Simulation summary

Q: What does r2SCAN give for cubic ScRhS [F-43m]?
A: The average volume per atom is 17 Å^3/atom.

Task: estimate the r2SCAN result for tetragonal TaNb2Bi3 [I41md].
Answer: average volume per atom 23 Å^3/atom

Task: estimate the LDA result for cubic CoAl2 [Fm-3m].
Answer: average volume per atom 14 Å^3/atom

Q: What does PBEsol+D3 give for Mg2Cd2HgTe5 [Imm2]?
A: The average volume per atom is 33 Å^3/atom.

Q: What does PET-OMat-S (machine-learned potential) give for tetragonal iron disilicide (FeSi2) [P4/mmm] (+1% uniaxial deformation along [001])?
A: The average volume per atom is 13 Å^3/atom.
In experiments on unstrained FeSi2 (P4/mmm), the volume is 12.88 Å³/atom (diffraction).

Task: estimate the PBEsol result for rhombohedral MgZnO2 [R3m] (external pressure of 6 GPa).
Answer: average volume per atom 11 Å^3/atom

Task: estimate the HSE06 result for FeSi-type ruthenium monosilicide [P213].
Answer: average volume per atom 13 Å^3/atom

Task: estimate the r2SCAN-L result for rhombohedral Ga5N2As3 [R3m].
Answer: average volume per atom 18 Å^3/atom

Q: What does PET-OMat-S (machine-learned potential) give for hexagonal ZrNi2Cu3 [P6/mmm]?
A: The average volume per atom is 13 Å^3/atom.

Task: estimate the OFR2 result for Pt2B [P63/mmc] (+2.25% biaxial strain in the (0001) plane).
Answer: average volume per atom 13 Å^3/atom

Q: What does HSEsol give for hexagonal AlCu [P6/mmm]?
A: The average volume per atom is 15 Å^3/atom.
In the lab, AlCu (C2/m) shows a volume of 14.03 Å³/atom (diffraction).

Task: estimate the PET-OMat-S (machine-learned potential) result for tetragonal AgInGeTe4 [I-4].
Answer: average volume per atom 36 Å^3/atom